Compound; Symmetry; Method; Calculated band gap E_g [eV]; experiment
pyrite-type MnS₂; -; HSEsol; 2.11; band gap 2.0 eV (approximate value quoted from Zhou et al.)
trigonal SrMn₂As₂; P3̄m1, #164; revPBE; 0.00; -